With DFT (PBEsol), we obtain for Zr3O (P6322) a cell length a of 5.585 angstrom and a c-axis lattice parameter of 5.156 angstrom. As measured, Zr3O (P6322) has a = 5.617, c = 5.185 Å (powder, doped, neutron diffraction).
Calculations on a Mn dopant on a Cu site in CuCo2BiO4 (P-1) (1 out of 4) with DFT (PBEsol) yield a cell length a of 2.941 angstrom, a length of lattice vector b of 4.847 angstrom, a c-axis lattice parameter of 6.508 angstrom, a mean distance between the dopant and its 2 nearest neighbours of 2.010 angstrom and a volumetric strain based on volume per atom of -0.140 %.
With DFT (PBEsol), we obtain for a Br dopant on an I site in a sheet of Sc2PCl2I (1 out of 4) a cell length a of 3.685 angstrom, a length of lattice vector b of 7.157 angstrom, a vertical height h between the lowest and highest atoms of 8.697 angstrom, a mean distance between the dopant and its 3 nearest neighbours of 2.786 angstrom and a change in the in-plane area per atom of -1.445 %.
With r2SCAN meta-GGA, we obtain for a Sb dopant on a Sn site in ordered Sn0.375Si0.125Ge0.5 (P-43m) (1 out of 12) a cell length a of 5.997 angstrom, a mean distance between the dopant and its 4 nearest neighbours of 2.681 angstrom and a volumetric strain based on volume per atom of 0.923 %.
Calculations on RbBe2BO3F2 (R32) with r2SCAN meta-GGA yield a cell length a of 4.442 angstrom and a c-axis lattice parameter of 19.74 angstrom. In experiments on it, a = 4.439, c = 19.82 Å (293 K, diffraction).
With r2SCAN meta-GGA, we obtain for Hf2NbCN2 (P3m1) a cell length a of 3.204 angstrom and a c-axis lattice parameter of 7.783 angstrom.
Calculations on a Ga dopant on an In site in CuAu-I Al0.5In0.5As (1 out of 8) with DFT (PBEsol) yield a cell length a of 4.137 angstrom, a c-axis lattice parameter of 5.847 angstrom, a mean distance between the dopant and its 4 nearest neighbours of 2.469 angstrom and a volumetric strain based on volume per atom of -1.324 %.
With r2SCAN meta-GGA, we obtain for a Ga dopant on a Si site in TiMoSi (Ima2) (1 out of 8) a cell length a of 4.968 angstrom, a length of lattice vector b of 6.034 angstrom, a c-axis lattice parameter of 5.960 angstrom, a mean distance between the dopant and its 10 nearest neighbours of 2.582 angstrom and a volumetric strain based on volume per atom of 0.682 %.